Simulation summary

DFT (r2SCAN) run on Hf3NiN in Cmcm finished: lowest optical phonon at the zone centre (negative if imaginary) = 82.59 cm⁻¹
DFT (r2SCAN) run on B7N4P3 in No. 119 finished: lattice constant a = 2.851 Å, lattice constant c = 28.06 Å, density = 3.270 g/cm³, mean distance to the nearest neighbour = 1.730 Å
hybrid DFT (HSE06) run on cristobalite-type PNO in No. 24, biaxially strained by -3% in the (010) plane, cell otherwise fixed finished: calculated smallest direct gap = 7.199 eV
TPSS run on SrSn2Te3 in P-3m1 finished: energy of formation = -0.79 eV/atom
HISS run on Ni2IrNb3 in No. 123 finished: volume = 14.5 Å³/atom
vdW-DF-cx run on B2 rhodium aluminide, uniaxially strained by -1% along [110] (remark: without LO-TO splitting) finished: top optical phonon = 294 cm-1
PET-OMat-S (machine-learned potential) run on epsilon-iron, biaxially strained by +1.5% in the (11-20) plane, cell otherwise fixed finished: energy relative to the unstrained cell = 5.671 meV/atom, mean in-plane stress, positive in tension = 5.251 GPa
DFT (r2SCAN) run on Hf4CN3 in P-3m1 finished: phonon-limited resistivity at 300 K = 23.5 μΩ cm
DFT (r2SCAN) run on BiInO4 in No. 65 finished: energy of formation = -1.30 eV/atom
DFT (r2SCAN) run on IrRuHfY in No. 139 finished: density of states within about 0.4 eV of the Fermi level = 0.356 states/eV per atom, highest zone-centre vibration of the computed cell = 221.1 cm⁻¹, energy of mixing from YHfIr2 and YHfRu2 in the P4/mmm structure = -41.32 meV/atom
optB86b-vdW run on ZnCd2Mg3S6 in No. 156 finished: mean electron mass = 0.21 m_e
DFT (r2SCAN) run on Ba5Sb2P2 in No. 9 finished: calculated band gap = 0.90 eV
PET-OMat-S+D3(BJ) (machine-learned potential) run on Sc2SSe2 in No. 71 finished: bulk modulus = 59 GPa
hybrid DFT (HSE06) run on Hf2Si in I4/mcm, +2.4% biaxial strain in the (001) plane, other dimensions held finished: calculated band gap = 0.00 eV
MACE-MPA-0 (machine-learned potential) run on RuLaSrBaO6 in No. 146 (remark: not the ground state) finished: transverse speed of sound in a polycrystal = 2.599 km/s, elastic Debye temperature = 347.3 K
MS1 run on rhombohedral LAO, +1.6% strain along the [0001] axis, no transverse cell relaxation finished: calculated smallest direct gap = 4.627 eV; vs experiment: unstrained LaAlO3 (R-3c): band gap = 5.6 eV (single crystal, optical measurement)
SCAN run on ordered PbGe0.75Sn0.25 in No. 156 finished: volume = 33.1 Å³/atom
hybrid DFT (HSE06) run on Rh2TaB4 in No. 71, uniaxially strained by +0.75% along [001] finished: volume = 9.4 Å³/atom
DFT-LDA run on AgHfPO5 in C2/c finished: mean electron mass = 0.53 m_e
hybrid DFT (HSE06) run on ZnSc2SeTe3 in P1 finished: calculated smallest direct gap = 2.312 eV
PET-OMat-S (machine-learned potential) run on Al2PAs in Pmc21, +1.5% uniaxial strain along [100] finished: energy relative to the unstrained cell = 1.729 meV/atom, uniaxial stress, positive in tension = 1.661 GPa
DFT (r2SCAN) run on B6O (boron suboxide) in No. 166, pressure: 6 GPa finished: volume = 7.1 Å³/atom; vs experiment: B6O (R-3m) at ambient pressure: volume = 7.37 Å³/atom (diffraction)
DD-r²SCANH run on ordered InSe0.5S0.5 in No. 8 finished: calculated smallest direct gap = 2.243 eV
hybrid DFT (HSE06) run on Rb4HCl2Br in No. 10, uniaxially strained by +0.5% along [100] finished: volume = 36.8 Å³/atom